## BiInS3, sheet, on the lattice of BiInSe3
DFT-PBEsol results
remark: doubtful
electron affinity: 5.23 eV

## PdTe$_2$ [P$\bar{3}$m1], +3.6% biaxial strain in the (0001) plane
CHGNet 0.3.0 (machine-learned potential) results
energy relative to the unstrained cell: 5.847 meV/atom
mean in-plane stress, positive in tension: 0.850 GPa

## TaNbAs2O10 [Pm]
DFT-PBEsol results
volume: 12.5 Å³ per atom

## honeycomb Na$_2$IrO$_3$
DFT-PBEsol results
density of states within about 0.4 eV of the Fermi level: 0.474 states/eV per atom
spin polarisation near the Fermi level: -40.03 %
largest spin moment on one atom: 0.453 μB
experiment: ordered moment = 0.22 μB (single crystal, for Ir, single-crystal neutron diffraction)

## B2 NiAl [Pm$\bar{3}$m]
revPBE results
density of states within about 0.2 eV of the Fermi level: 0.430 states/eV per atom
mean Fermi velocity: 7.153 10⁵ m/s

## ZrPdS$_4$ [P2/m], -1.2% biaxial strain in the (100) plane
rVV10 results
remark: doubtful: the gap is so narrow that the bands may be crossed or inverted
calculated smallest direct gap: 0.444 eV

## Ga$_2$AlP$_2$As [P3m1]
WC results
hole mass (harmonic mean over directions): 0.164 m_e

## TlGaTeSe [Amm2]
HSE06@PBE results
calculated band gap: 0.76 eV

## Sc$_2$TaNbO$_8$ [Pnc2]
DFT (LDA) results
hole mass (harmonic mean over directions): 1.902 m_e

## Mg$_4$CdZnO$_6$ [P$\bar{3}$m1]
DFT-PBEsol results
electron effective mass: 0.36 electron masses

## Li$_2$AgSn [Fm$\bar{3}$m]
DFT-PBE results
volume: 17.4 Å³ per atom
experiment: volume = 17.68 Å³/atom (diffraction)

## Hg2Nb2O7 [Fd-3m], -0.5% biaxial strain in the (001) plane
HSE06+D3(BJ)-ATM results
calculated band gap: 2.09 eV
experiment: Hg2Nb2O7 (Fd-3m): band gap = 1.8 eV (n-type electrode)